{"compound": "Li2Rb2SiO4", "space_group": "P-1, no. 2", "method": "r²SCAN", "density ρ [g/cc]": 3.60, "ΔE vs. competing phases [meV per atom]": -18, "E_coh [eV atom⁻¹]": 4.69}
{"compound": "yttrium indium oxide(11-20)", "space_group": "P6_3cm, no. 185", "method": "r²SCAN+rVV10", "semilocal EA [eV]": 3.46, "semi-local DFT ionization potential (IP) [eV]": 6.07}
{"compound": "InTe2Se", "space_group": "P2_1/c, no. 14", "method": "r²SCAN+rVV10", "shear modulus G [GPa]": 13, "Young's modulus [GPa]": 32}
{"compound": "copper(I) oxide", "space_group": "Pn-3m, no. 224", "method": "r²SCAN", "compression modulus [GPa]": 127, "measured": "bulk modulus = 105 GPa"}
{"compound": "Ni2GeO4", "space_group": "Fd-3m", "system": "ion: O, by: vacancy, directions: 3", "method": "r²SCAN+U (on a learned potential's structures, which DFT didn't relax again where its forces were small, with any size correction from that potential's own relaxations)", "remark": "here with no correction for the supercell's size", "migration barrier Em for 3D O diffusion by the vacancy mechanism [eV]": 1.30}
{"compound": "zinc fluoride(010)", "space_group": "Pbcn, no. 60", "method": "r²SCAN+rVV10", "γ_surf [J/m^2]": 0.79}
{"compound": "FeY3Ge3", "space_group": "C2/m, no. 12", "method": "r²SCAN", "energy cost of the most favourable interchange of two atoms of different species [eV]": 1.60}
{"compound": "Ga2ZnGeN4", "space_group": "Pmn2_1, no. 31", "method": "HSE", "computed minimum vertical gap between the valence and conduction bands [eV]": 3.27, "computed band gap with SOC [eV]": 3.27, "measured": "Ga2ZnGeN4 (alloy, P63mc): band gap = 3.02 eV"}
{"compound": "Sn3BaO4", "space_group": "P-62c, no. 190", "system": "Na at an interstitial site", "method": "r²SCAN, against HSE06's band edges", "donor transition level below the conduction band minimum [eV]": 0.27, "acceptor transition level relative to the valence band maximum [eV]": 2.30, "ionization energy of the deepest defect level, measured from the nearer band edge [eV]": 0.27}
{"compound": "GeTe2O6", "space_group": "P2_1/c, no. 14", "method": "HSE", "computed minimum vertical gap between the valence and conduction bands [eV]": 5.47, "computed band gap with SOC [eV]": 5.32}
{"compound": "tetragonal zirconium dioxide(101)", "method": "r²SCAN+rVV10", "γ_surf [J/m^2]": 1.45, "measured": "ZrO2 (tetragonal, P42/nmc): mean surface energy = 0.9 J/m² (powder, nanostructure, surface enthalpy, nanocrystalline, area from XRD crystallite size, oxide melt solution calorimetry)"}
{"compound": "K2TeSe2", "space_group": "Cmc21", "method": "r²SCAN", "r2SCAN high-frequency relative permittivity": 7.64}